At the hybrid DFT (HSE06) level, Ti4C2SSe (P-6m2) (remark: doubtful: it includes the strain energy of another functional's geometry) shows a formation energy of -1.33 eV/atom. According to DFT (r2SCAN), Zr4Mn (I4/m) has a formation energy of 0.05 eV/atom. According to SevenNet-l3i5 (machine-learned potential), HfCoGe (P-62m) has a formation energy of -0.66 eV/atom. According to PET-OMat-S (machine-learned potential), LaPdAuSn2 (P21/m) has a formation energy of -0.76 eV/atom. At the DFT-PBEsol level, NiIn2 (Fddd) shows a formation energy of -0.17 eV/atom. At the DFT (r2SCAN) level, Mg4BiSbP2O12 (Amm2) shows a formation energy of -2.56 eV/atom. According to MACE-MPA-0 (machine-learned potential), two-layer pseudowollastonite (monocalcium silicate) (C2/c) has a formation energy of -3.17 eV/atom. As measured, it has a formation enthalpy of -377.4 kcal/mol (α (pseudowollastonite), 298 K). At the MACE-MPA-0 (machine-learned potential) level, MgMnAu2 (P4/mmm) shows a formation energy of -0.33 eV/atom. According to DFT-PBEsol, YSc4Ir5 (P4/mmm) has a formation energy of -0.93 eV/atom. According to GAM, CsAgPbF6 (P312) has a formation energy of -2.14 eV/atom. At the DFT (LDA) level, CaNi3Sb2 (C2/m) (remark: doubtful: it includes the strain energy of another functional's geometry) shows a formation energy of -0.33 eV/atom. At the hybrid DFT (HSE06) level, Rh5CuAl6 (Immm) (remark: doubtful: it includes the strain energy of another functional's geometry) shows a formation energy of -1.15 eV/atom. At the DFT (r2SCAN) level, a 2D sheet of 1T-TiSSe (thickness 1 layer) (remark: doubtful: it includes the strain energy of another functional's geometry) shows a formation energy of -1.38 eV/atom. According to hybrid DFT (HSE06), Zr2Ti3Ni2 (C2/m) (remark: doubtful: it includes the strain energy of another functional's geometry) has a formation energy of -0.20 eV/atom. According to hybrid DFT (HSE06), BaPdO3 (P63mc) has a formation energy of -1.50 eV/atom. According to DFT-PBEsol, Sr2CdGe2OS6 (P-421m) has a formation energy of -1.27 eV/atom. At the r²SCAN+rVV10 level, Pb6SnSe2Te5 (I4mm) shows a formation energy of -0.49 eV/atom. At the r²SCAN-L level, Ti3Pt (Pm-3n) shows a formation energy of -0.62 eV/atom. According to DFT-PBEsol, Rh3In4 (R-3m) has a formation energy of -0.40 eV/atom. According to DFT-PBEsol, BaPbTa15O32 (R3) has a formation energy of -2.72 eV/atom. According to DFT-PBEsol, V3W3Cr2 (Immm) has a formation energy of -0.06 eV/atom. At the PET-OMAD-S (machine-learned potential) level, TiRh5Ga4 (P4/mmm) shows a formation energy of -0.75 eV/atom. According to PBEsol+D3, InGaAlSb3 (P3m1) (remark: doubtful: it includes the strain energy of another functional's geometry) has a formation energy of -0.09 eV/atom. At the hybrid DFT (HSE06) level, Mg2Sn5 (P4/mbm) (remark: doubtful: it includes the strain energy of another functional's geometry) shows a formation energy of 0.00 eV/atom. At the BEEF-vdW level, MgLu3Rh3ZnCu (Pm) (remark: doubtful: it includes the strain energy of another functional's geometry) shows a formation energy of -0.63 eV/atom. At the PET-OMat-S (machine-learned potential) level, Ti2TaNbCo4Al4 (Cm) shows a formation energy of -0.34 eV/atom. According to DFT-PBEsol, HgZn2S3 (P3m1) has a formation energy of -0.59 eV/atom. At the DFT (r2SCAN) level, Au4Zn (R-3m) shows a formation energy of -0.07 eV/atom. At the BEEF-vdW level, Ti2MoGa2 (P4/mbm) (remark: doubtful: it includes the strain energy of another functional's geometry) shows a formation energy of -0.32 eV/atom. At the SevenNet-l3i5 (machine-learned potential) level, Rb2BaSn2Se4 (C2/m) shows a formation energy of -1.06 eV/atom. At the SCAN+rVV10 level, tungstia (Pbcn) (remark: doubtful: it includes the strain energy of another functional's geometry) shows a formation energy of -2.29 eV/atom. Experimentally, WO3 (P21/c) has a formation enthalpy of -842.9 kJ/mol, or -2.184 eV/atom. According to hybrid DFT (HSE06), SrHSBr (P63mc) (remark: doubtful: it includes the strain energy of another functional's geometry) has a formation energy of -1.53 eV/atom.